Simulation summary

Task: estimate the r²SCAN+U result for cobalt(II) orthosilicate [Fd-3m].
Answer: cell volume per atom 9.7 Å3/atom
Measurements on Co2SiO4 (Pnma) find a volume of 10.51 Å³/atom (2 K, diffraction).

Q: What does r²SCAN+rVV10 give for Ni2Pd3Te5Se5 [Cm]?
A: The G is 24 GPa and the Young's modulus (Y) is 63 GPa.

Task: estimate the r2SCAN result for YHfSb [I4/mmm].
Answer: volumetric mass density 8.62 g cm⁻³, decomposition energy (negative if stable) 100 meV per atom, atomisation energy per atom 5.18 eV per atom and DOS at the Fermi level 0.86 per eV per atom

Q: What does r²SCAN+rVV10 give for the (011) surface plane of copper(I) gallium oxide [Pna21] (remark: may be polar)?
A: The surface formation energy is 1.24 J/m².

Task: estimate the r2SCAN result for the (110) surface plane of thorium tantalum nitride (Th3Ta2N7) [I4/mmm].
Answer: surface formation energy 1.11 J/m²

Task: estimate the a search for hops corrected in HSE06 (with a learned potential, which alone relaxed some or all structures) result for barium rhodium oxide (Ba3Rh2O9) [R-3c] (ion: Cu, by: interstitial, directions: 1).
Answer: HSE06 diffusion barrier for interstitial copper along the most favourable path 1.80 eV

Q: What does r2SCAN give for the (110) surface plane of ruthenium aluminum silicide (Ru2AlSi) [P4/mmm]?
A: The vacuum work function is 4.76 eV.

Q: What does r2SCAN give for B6Sb [R-3m]?
A: The mean surface energy of the equilibrium morphology is 1.64 J/m², the percentage area of the main crystallographic form in the equilibrium habit is 49 %, the degree of flatness of the equilibrium particle shape is 1.07, the elongation of the Wulff shape is 1, the equilibrium crystal shape (ECS) sphericity Ψ is 0.93 and the 5 nm particle formation energy is 0.137 eV per atom.

Q: What does PBEsol give for Ti5WAlSnO [Pmn21]?
A: The formation enthalpy is -0.79 eV per atom.

Task: estimate the r2SCAN result for Ca3Zn4 intermetallic [Immm].
Answer: G 13 GPa and Young's modulus (Y) 36 GPa

Q: What does r²SCAN+U give for barium chromium vanadium fluoride (Ba16CrV7F48) [P-1]?
A: The volumetric mass density is 4.73 g cm⁻³ and the decomposition energy (negative if stable) is 44 meV per atom.

Task: estimate the r²SCAN+U result for the (211) surface plane of strontium calcium nitride (SrCa2N2) [Pbcn].
Answer: surface formation energy 0.85 J/m²

Task: estimate the r2SCAN result for the (210) surface plane of B2 ZrOs.
Answer: vacuum work function 3.84 eV

Task: estimate the r²SCAN+rVV10 result for orthorhombic perovskite barium zirconium trisulfide.
Answer: G 37 GPa and Young's modulus (Y) 95 GPa
When it is measured, the Young's modulus is 84.2 GPa (single crystal, nanoindentation).

Q: What does r2SCAN give for YAsP4 [P21/m]?
A: The G is 44 GPa and the Young's modulus (Y) is 110 GPa.

Task: estimate the r2SCAN result for pseudowollastonite (monocalcium silicate) [C2/c].
Answer: formation enthalpy -3.26 eV per atom
As measured, CaSiO3 (pseudo-wollastonite) has a formation enthalpy of -377.4 kcal/mol.

Task: estimate the r2SCAN result for lanthanum gadolinium aluminum oxide (LaGd5Al6O18) [P21/m].
Answer: formation enthalpy -3.58 eV per atom

Q: What does G0W0 from r²SCAN give for magnesium tungsten nitride (Mg3WN4) [I-42m]?
A: The calculated Eg,dir − Eg (G0W0, no excitonic effects) is 0.24 eV.

Q: What does r²SCAN+rVV10 give for NaInSn2Se2S4 [C2/m]?
A: The formation enthalpy is -0.72 eV per atom.

Q: What does r²SCAN+D3 give for the (010) surface plane of Ga11N11HF [Pmn21]?
A: The ionization potential (semilocal DFT) is 8.00 eV and the electron affinity χ from a semilocal functional is 5.49 eV.

Task: estimate the r2SCAN result for the (012) surface of BaCaPd4Si4 [Pmma].
Answer: surface formation energy 1.01 J/m²

Q: What does HSE06+D3 give for chalcopyrite ZnSiAs2 [I-42d]?
A: The calculated VBM–CBM gap is 1.70 eV.
As measured, it has a band gap of 1.7 eV.

Task: estimate the HSE06 result for magnesium aluminum oxide (Mg4Al11O20) [R-3m].
Answer: calculated VBM–CBM gap 1.61 eV

Task: estimate the r2SCAN result for the (10-13) surface plane of strontium zinc silicide (SrZnSi) [P63/mmc].
Answer: vacuum work function 2.90 eV

Q: What does r2SCAN give for the (210) surface of CaCu2ZrO4 [Pbcm]?
A: The surface formation energy is 0.89 J/m².

Task: estimate the r2SCAN result for NiFe2O4 [I-42d].
Answer: lowest antisite pair formation energy 0.11 eV

Q: What does HSE06 give for orthorhombic chromium(III) molybdate?
A: The calculated VBM–CBM gap is 4.14 eV.

Task: estimate the r²SCAN+rVV10 result for bismuth cobalt iridium selenide (Bi2CoIrSe2) [P212121].
Answer: K0 117 GPa

Task: estimate the r2SCAN result for titanium ruthenium antimonide (Ti2Ru3Sb2) [R3m].
Answer: volumetric mass density 9.08 g cm⁻³ and atomisation energy per atom 5.41 eV per atom

Task: estimate the r2SCAN result for the (111) surface plane of Pt3Ga2GeSi3 [Pcca].
Answer: surface formation energy 1.02 J/m²

Q: What does r²SCAN+rVV10 give for GaTeI [Pnma]?
A: The calculated VBM–CBM gap is 1.80 eV.

Task: estimate the r2SCAN result for Hf4Zr16O37S [P1].
Answer: high-frequency dielectric constant ε∞ (r2SCAN) 5.84